{"compound": "Ir1 La1 Si3", "space_group": "I4mm", "method": "PET-OMAD-S (machine-learned potential)", "volume [Å³ per atom]": 18, "lab value": "volume 18.04 Å³/atom (diffraction)"}
{"compound": "IrCu2", "space_group": "I4/mmm", "method": "PET-OMat-S (machine-learned potential)", "volume [Å³ per atom]": 13}
{"compound": "As1 Mg1 Na1", "space_group": "P4/nmm", "method": "PET-OMAD-S (machine-learned potential)", "volume [Å³ per atom]": 23, "lab value": "volume 23.26 Å³/atom (diffraction)"}
{"compound": "Na1 P3", "space_group": "R-3m", "method": "PET-OMat-S (machine-learned potential)", "remark": "doubtful: it relaxed to a cell whose proportions differ from the given one's by over 8%", "volume [Å³ per atom]": 33}
{"compound": "Cd1 Se1", "space_group": "Cmc2₁", "method": "DFT-PBEsol", "volume [Å³ per atom]": 28, "lab value": "Cd1 Se1 (P63mc): volume 28.05 Å³/atom (diffraction)"}
{"compound": "ZnO", "space_group": "F-43m", "system": "+1.2% biaxial strain in the (001) plane", "method": "PET-OMat-S+D3(BJ) (machine-learned potential)", "volume [Å³ per atom]": 12, "lab value": "unstrained ZnO (P63mc): volume 11.90 Å³/atom (293 K, diffraction)"}
{"compound": "half-Heusler VCoSn", "method": "DFT-PBEsol", "volume [Å³ per atom]": 16}
{"compound": "CV2", "space_group": "P-3m1", "method": "PET-OMAD-S (machine-learned potential)", "volume [Å³ per atom]": 11, "lab value": "CV2 (Pbcn): volume 10.99 Å³/atom (diffraction)"}
{"compound": "chalcopyrite AgGaSe₂", "method": "DFT-PBE", "volume [Å³ per atom]": 26, "lab value": "volume 24.42 Å³/atom (diffraction)"}
{"compound": "C1 Hf4 N3", "space_group": "Pm-3m", "method": "DFT-PBEsol", "volume [Å³ per atom]": 12}
{"compound": "L21 HfNi₂Ga", "method": "DFT-r2SCAN", "volume [Å³ per atom]": 14, "lab value": "volume 13.81 Å³/atom (diffraction)"}
{"compound": "zinc blende LiI", "method": "DFT-PBEsol", "volume [Å³ per atom]": 32, "lab value": "LiI (Fm-3m): volume 27.00 Å³/atom (diffraction)"}